Calculated properties

TaNbW2 in Fm-3m by HSE06 => theoretical E_gap 0.00 eV
AcHgO₆I in P312, No. 149, +3% equibiaxial strain in (101̄0) by DD-RSH-CAM => theoretical E_gap 4.57 eV
KSrRhH₆ in F4̄3m, No. 216, +3% equibiaxial strain in (110) by RS-DDH => theoretical E_gap 5.32 eV
TaWMoN₃ in R3, No. 146 by PBEsol+DMFT => theoretical E_gap 0.00 eV
CuGaO₂ in Pna2₁, No. 33 by HSE06 => theoretical E_gap 1.32 eV [experiment: band gap = 1.47 eV (powder, diffuse reflectance absorption edge)]
rutile GeO2 in P42/mnm by LDA => theoretical E_gap 1.91 eV [experiment: band gap = 4.68 eV (rutile, 10 K, optical absorption)]
Sr₃MgCo₂O₆ in C2, No. 5 by evGW@r2SCAN (remark: not the ground state) => theoretical E_gap 2.59 eV
Pb₄HgZnTe₆ in P3m1, No. 156 by HSE06 => theoretical E_gap 1.05 eV
Ga₄N₃P in I4̄2m, No. 121 by HSE06 => theoretical E_gap 1.75 eV
ZrMg₅ in P2/m, No. 10 by SCAN+rVV10 => theoretical E_gap 0.00 eV
Pt₂CuIn in Pmmm, No. 47 by PBEsol => theoretical E_gap 0.00 eV
Y₄GaN₅ in C2/m, No. 12 by HISS => theoretical E_gap 2.12 eV
Ca₂MgO₃ in Immm, No. 71 by CAM-B3LYP => theoretical E_gap 9.11 eV
Zn2Cd2SeS3 in P1 by BLYP => theoretical E_gap 0.89 eV
Sn₅S₂Se₂Te in R3m, No. 160, lattice fixed to that of Pb₅S₂Se₂Te by LAK => theoretical E_gap 0.50 eV
BeGa₂SiN₄ in I4̄2m, No. 121, lattice fixed to that of BeAl₂SiN₄ by sX-LDA => theoretical E_gap 4.44 eV
PbZnSSe in P6₃mc, No. 186, at 1 GPa by HSE06 => theoretical E_gap 1.14 eV
NbVCu₂Ge₄ in P4mm, No. 99 by HSE12 => theoretical E_gap 0.00 eV
alpha-PbO2-type SnO2 in Pbcn by DSH => theoretical E_gap 4.33 eV [experiment: SnO2 (Pbcn): band gap = 3.74 eV (film, optical transmission)]
Ga₃InN₃As in P3m1, No. 156 by PBEsol => theoretical E_gap 0.00 eV
C₂N₂ in Pbca, No. 61, at 1 GPa by HSE06+D3 => theoretical E_gap 6.00 eV
In₂Al₃N₅ in R3m, No. 160, -1% equibiaxial strain in (0001) by DD-RSH-CAM => theoretical E_gap 2.48 eV
Rh₂Au₃ in I4/mmm, No. 139 by SOGGA => theoretical E_gap 0.00 eV
VTi₂Se₆ in R3̄, No. 148, lattice fixed to that of SnTi₂Se₆ by PBEsol => theoretical E_gap 0.00 eV
Pt2PdAl in Fmmm by PBEsol+DMFT => theoretical E_gap 0.00 eV
Au₂GeS₃ in Cc, No. 9 by GW (G0W0@HSE06) => theoretical E_gap 1.12 eV
MgCdO2 in R-3m, +1.6% biaxial strain in the (0001) plane by HSE06 => theoretical E_gap 2.76 eV
Fe₆ZnGe in P4/mmm, No. 123 by OFR2 => theoretical E_gap 0.00 eV
Ge₄SnSSe₄ in R3m, No. 160, uniaxial strain ∥ [11̄00]: +2.25%, transverse dimensions constant by SCAN+rVV10 => theoretical E_gap 0.43 eV
GaAl₄As₅ in R3m, No. 160 by HSE06 => theoretical E_gap 2.03 eV
NaAgF₂ in P2₁/m, No. 11 by SOGGA => theoretical E_gap 0.63 eV
Cs2Rb3H5 in C2/m by DD-r2SCANH => theoretical E_gap 5.29 eV